With optB88-vdW, we obtain for zinc-blende HfC in F-43m an atomic volume of 16.0 Å³ per atom.
Calculations on InGaAl2N4 in P3m1, No. 156 with HSE06@PBE yield a theoretical minimum direct energy gap of 2.133 eV.
With GGA-PBE, we obtain for SrPbZr2O6 in Pmm2, No. 25 (on the lattice of BaPbZr2O6) a theoretical energy band gap of 3.39 eV.
Calculations on TiSiO4 in F-43m, No. 216 (on the lattice of SnSiO4) with B3LYP yield a theoretical energy band gap of 5.50 eV.
Calculations on Mn2FeGe in Ama2, No. 40 (-1.5% uniaxial strain along [001]) with SevenNet-0 (machine-learned potential) yield an atomic volume of 11.8 Å³ per atom.
Calculations on TiTaNb5Ru7 in Amm2, No. 38 (+2% uniaxial strain along [100]) with GGA-PBE yield an atomic volume of 15.9 Å³ per atom.
Experiment gives NiCu2Zn (P4/mmm) a volume of 12.01 Å³/atom (diffraction). With PET-MAD-S 1.6 (machine-learned potential), we obtain for NiCu2Zn in P4/mmm, No. 123 an atomic volume of 11.5 Å³ per atom.
Calculations on BaHfN2 in R3m with MACE-MPA-0 (machine-learned potential) yield a formation enthalpy of -1.01 eV atom⁻¹.
Calculations on Sr2ZrNbO6 in P4/mmm with MACE-MPA-0 (machine-learned potential) yield an atomic volume of 14.2 Å³ per atom.
Experimentally, unstrained SnO2 (P42/mnm) has a density of 7 g/cm³ (288 to 298 K). Experimentally, unstrained SnO2 (tetragonal, P42/mnm) has a = 4.738, c = 3.187 Å. Calculations on cassiterite (SnO2) (-1.5% uniaxial strain along [100]) with GGA-PBEsol yield a c-axis length of 3.212 Å, a mass per unit volume of 6.911 g/cm^3, a mean nearest-neighbor separation of 2.058 Å, a shortest O–X distance (X in the first shell) of 2.058 Å, a distance from O to its farthest first-shell neighbor of 2.067 Å and an average Poisson strain of 0.570 %.
Measurements on unstrained SrZrO3 (Pnma) find a volume of 13.79 Å³/atom (diffraction). With SevenNet-l3i5+D3(BJ) (machine-learned potential), we obtain for SrZrO3 in Pnma (+0.75% biaxial strain in the (001) plane) an atomic volume of 14.2 Å³ per atom.
Calculations on Cu2GeTe3 in Imm2 (+1% biaxial strain in the (100) plane) with GGA-PBEsol yield an atomic volume of 26.5 Å³ per atom.
With LDA (VWN), we obtain for pyrite-type CoTe2 a mean density of states in a window of roughly ±0.4 eV centred on E_F of 0.703 states/eV per atom.
Calculations on InAl6Sb5As2 in Imm2, No. 44 with r2SCAN meta-GGA yield a hole effective mass (harmonic mean over directions) of 0.193 m0.
Calculations on CuIn5Se8 in P-42m, No. 111 with GGA-PBE yield an atomic volume of 29.1 Å³ per atom.
Calculations on CuIn2GeO6 in P-6m2, No. 187 with GGA-PBEsol yield an atomic volume of 11.7 Å³ per atom.